Simulation summary

[r2SCAN] cubic CsPbF3 (Pm-3m): atomic volume = 22.6 Å3/atom [experiment: volume 21.77 Å³/atom (diffraction)]
[r2SCAN] double perovskite Ca2ScOsO6: atomic volume = 11.9 Å3/atom
[r2SCAN] SrBiO2(NO3) (Cm): atomic volume = 15.0 Å3/atom
[r2SCAN+rVV10] olivine-type Mg2SnSe4: atomic volume = 25.0 Å3/atom
[r2SCAN] Ag1 F7 Ir1 (#62): atomic volume = 16.1 Å3/atom [experiment: volume 15.35 Å³/atom (diffraction)]
[r2SCAN+rVV10] Be1 Cl4 Cs2 (#62): atomic volume = 29.9 Å3/atom
[r2SCAN] MgCd2O3 (Cmc21): atomic volume = 14.6 Å3/atom
[r2SCAN+U] layered LiCoO2 (R-3m): atomic volume = 8.0 Å3/atom [experiment: volume 8.06 Å³/atom (diffraction)]
[r2SCAN] N5 Zr6 (#12): atomic volume = 13.2 Å3/atom
[r2SCAN+rVV10] Br2 F10 Ge1 (#14): atomic volume = 14.2 Å3/atom
[r2SCAN] NiP (Pbca): atomic volume = 12.5 Å3/atom [experiment: volume 12.72 Å³/atom (diffraction)]
[r2SCAN] Ba1 P10 (#36): atomic volume = 23.0 Å3/atom
[r2SCAN] PtIn2 (Fm-3m): atomic volume = 21.9 Å3/atom [experiment: volume 21.37 Å³/atom (diffraction)]
[r2SCAN] As2 Rh2 Sr1 (#14): atomic volume = 20.2 Å3/atom
[r2SCAN+U+rVV10] Ca1 Cl8 Co2 Tl1 (#2): atomic volume = 25.9 Å3/atom
[r2SCAN] Nb2 O6 Ta1 (#136): atomic volume = 11.9 Å3/atom
[r2SCAN] Si2 Zr1 (#63): atomic volume = 16.8 Å3/atom [experiment: volume 16.79 Å³/atom (diffraction)]
[r2SCAN] F10 Rb1 Sm3 (#225): atomic volume = 14.9 Å3/atom [experiment: volume 14.89 Å³/atom (293 K, diffraction)]
[r2SCAN+rVV10] B1 Bi1 S4 Sn1 (#4): atomic volume = 23.3 Å3/atom
[r2SCAN+U] MnPO4·H2O (C2/c): atomic volume = 9.9 Å3/atom [experiment: volume 9.05 Å³/atom (4 K, diffraction)]
[r2SCAN] Y11Nb3O24 (P1): atomic volume = 13.4 Å3/atom
[r2SCAN+U] Magnéli phase Ti9O17: atomic volume = 10.6 Å3/atom [experiment: volume 10.45 Å³/atom (diffraction)]
[r2SCAN] Mn1 S3 Y1 (#62): atomic volume = 19.6 Å3/atom
[r2SCAN] β-PrZnPO (#166): atomic volume = 18.1 Å3/atom
[r2SCAN+U] As1 Cr1 O6 Sn1 (#102): atomic volume = 10.3 Å3/atom
[r2SCAN] Ag1 Ba2 O6 Sb1 (#87): atomic volume = 14.6 Å3/atom
[r2SCAN+U] Ba2 F10 Ni3 (#12): atomic volume = 13.4 Å3/atom [experiment: volume 13.36 Å³/atom (diffraction)]
[r2SCAN] P2 Ru2 Sr1 (#139): atomic volume = 18.4 Å3/atom
[r2SCAN+U] Hg2Ni2OF6 (Fd-3m): atomic volume = 12.7 Å3/atom [experiment: volume 12.51 Å³/atom (diffraction)]
[r2SCAN+U+rVV10] Bi3Mn4O12(NO3) (P312): atomic volume = 12.1 Å3/atom
[r2SCAN+rVV10] Ca1 P1 S4 (#2): atomic volume = 24.9 Å3/atom
[r2SCAN] CrB-type NbB (#63): atomic volume = 11.4 Å3/atom [experiment: volume 11.39 Å³/atom (diffraction)]